First-principles data

When AgBaBi (P63/mmc) is measured, the Debye temperature is 173 K (single crystal, calorimetric, low-temperature Cp/T fit with T^3 and T^5 terms). r2SCAN predicts that AgBaBi (P63/mmc, #194) has a stiffness matrix element C44 of 21.84 GPa, a ν_H of 0.235, a polycrystalline longitudinal elastic wave velocity v_l of 3.061 km/s, a transverse elastic wave velocity in the polycrystal of 1.802 km/s and a θ_D from elastic constants of 184.4 K. HSE06 predicts that BCuO2 (P21/c, #14) has a calculated minimum direct band gap of 3.137 eV. PET-OMat-S (machine-learned potential) gives Ni7Si8Zr (Cmmm, #65) an average volume per atom of 12.2 Å³ per atom. LDA+U predicts that IrO4V (P-421m, #113) (remark: doubtful: the gap is so narrow that the bands may be crossed or inverted) has a calculated minimum direct band gap of 0.236 eV. GLLB-SC predicts that a two-dimensional (2D) nanosheet of Bi2Te4Zn (ε_biax = +3.6% in plane) has an electron effective mass of 0.10 m_e. PBE+D3(BJ) predicts that S8TaW3 (Cm, #8) ((100)-plane biaxial strain: +2%, cell clamped out of plane) has an E_strain of 11.57 meV/atom and a ⟨σ_∥⟩ (tension positive) of 5.356 GPa. PBEsol predicts that Ga2ScTa (Pmm2, #25) has a formation energy from the elements of -0.23 eV per atom. In experiments on BrCs (Pm-3m) at ambient pressure, the band gap is 7.3 eV. PBEsol+D3 gives CsCl-type BrCs (external pressure of 4 GPa) a calculated E_gap of 4.60 eV. r2SCAN predicts that VWN2 (Pmm2) (-1.6% uniaxial strain along [001]) has a lattice parameter along the a axis of 2.768 angstrom, a b lattice parameter of 2.827 angstrom, a cell parameter along the c axis of 4.776 angstrom, a volumetric mass density of 11.68 g/cm^3, a mean nearest-neighbor separation of 2.109 angstrom and a d_min(V–first shell) of 2.101 angstrom. Experimentally, CuGaO2 (rhombohedral delafossite, R-3m) has a highest zone-centre phonon of 729 cm⁻¹ (Raman spectroscopy). SevenNet-0 (machine-learned potential) predicts that CuGaO2 (P3m1, #156) (remark: without LO-TO splitting) has a top zone-centre optical mode of 563 cm⁻¹. PBEsol gives ordered Ba0.5Ca0.5ZrO3 (P4/mmm, #123) (remark: doubtful: it includes the strain energy of another functional's geometry) a formation energy from the elements of -3.30 eV per atom. PET-MAD-S 1.6+D3(BJ) (machine-learned potential) predicts that ordered Ta0.5Nb0.5P (Imm2, #44) has a formation energy from the elements of -1.11 eV per atom. r2SCAN predicts that PtTi2V (Fm-3m, #225) has a net spin moment of 0.25 μ_B/atom. r2SCAN predicts that PbSSeZn (P63mc, #186) (in the PbCdSSe lattice) has an electron effective mass of 0.35 m_e. PBE predicts that Ba2FeNbO6 (P4/mmm, #123) (remark: not the ground state) has a net spin moment of 0.41 μ_B/atom. Experimentally, BP (zincblende, F-43m) at ambient pressure has a static permittivity of 11 (300 K). PBE predicts that BP (P63mc, #186) (external pressure of 10 GPa) has a total (electronic + ionic) dielectric constant of 9.3. HSE06@PBE gives ZnWO4 (P2/c) (+0.75% uniaxial strain along [100]) a calculated E_gap of 4.77 eV. PBEsol predicts that AuGeSc (P63mc, #186) (remark: doubtful) has a D(E) averaged from about 0.2 eV below to about 0.2 eV above E_F of 0.171 states/eV per atom. PBE+D3(BJ) gives INbP (P-6m2, #187) ((0001)-plane biaxial strain: +1%) a D(E) averaged from about 0.2 eV below to about 0.2 eV above E_F of 1.054 states/eV per atom, an E_strain of 1.291 meV/atom and a ⟨σ_∥⟩ (tension positive) of 0.595 GPa. PBEsol predicts that Mn3NPt (R-3m, #166) ((10-10)-plane biaxial strain: +3%) has a net spin moment of 0.00 μ_B/atom. LDA predicts that a sheet of GeO (remark: without LO-TO splitting) has a top zone-centre optical mode of 583 cm⁻¹. In experiments on Ag (Fm-3m), the density is 10.5 g/cm³ (pure) and a = 4.086 Å (fcc, 298 K). PBE predicts that Ag has a volumetric mass density of 10.06 g/cm^3, a mean nearest-neighbor separation of 2.931 angstrom, a lattice parameter along the a axis of 4.146 angstrom and an Ag-site bond length averaged over the 12 nearest neighbours of 2.931 angstrom. PBE predicts that O6PbSc2Zr (Pmn21, #31) (+4.5% [100] uniaxial strain, lateral dimensions fixed) (remark: doubtful) has an electron effective mass of 2.45 m_e. PBEsol predicts that cubic AlLaO3 has an electron effective mass of 0.54 m_e.